SnSi2Ge3 in P3m1, trigonal, under biaxial strain of -2.4% in the (11-20) plane by HSE06 (remark: doubtful: the k-points may have missed a band edge, or a crossing of bands) → computed band gap 0.25 eV
Cd4S3Se in P3m1, trigonal, at p = 4 GPa by HSE06@PBE → computed band gap 1.72 eV
WSe2, nanosheet, lattice parameters set to WS2 values by HSE06@PBE → computed band gap 1.91 eV
Cu2YLaSb4 in P4mm, tetragonal, +2.4% axial strain in the [100] direction by r2SCAN+rVV10 → computed band gap 0.00 eV
Bi4Mg4CaBa in P2/m, monoclinic by PBE → computed band gap 0.45 eV
Ga2In3AlN6 in Amm2 by WC → computed band gap 0.34 eV
AlScYN3 in Imm2, orthorhombic by GLLB-SC → computed band gap 2.07 eV
GeSi5C6 in P3m1, trigonal, +3% axial strain in the [11-20] direction by PBE → computed band gap 1.33 eV
FeNaKF4 in I4mm, tetragonal, at p = 3 GPa by PBE0 → computed band gap 4.09 eV
SnGe2Se3 in C2/m, at 6 GPa by PBE0@PBE (remark: doubtful: the gap is so narrow that the bands may be crossed or inverted) → computed band gap 0.12 eV
Ta2O5 in I4/mmm, tetragonal by PBE → computed band gap 1.70 eV; vs expt.: Ta2O5 (phase not stated): band gap = 4.2 eV (300 K)
Zn3Cd2Se4Te in Imm2, orthorhombic, (001) in-plane biaxial strain of +3%, no out-of-plane cell relaxation by HSEsol → computed band gap 1.14 eV
CdI2-type SnSe2 by HSE06 → computed band gap 0.98 eV; vs expt.: band gap = 1.0 eV (1T layered hexagonal (trigonal), optical absorption)
Mg2STe in P3m1 by HSE06@PBE → computed band gap 2.16 eV
Ge2P2Te, nanosheet, +2.4% equibiaxial in-plane strain by r2SCAN+D3(BJ) → computed band gap 0.00 eV
cubic PtK2Br6, lattice parameters set to K2PtCl6 values by HSE06@PBE → computed band gap 1.74 eV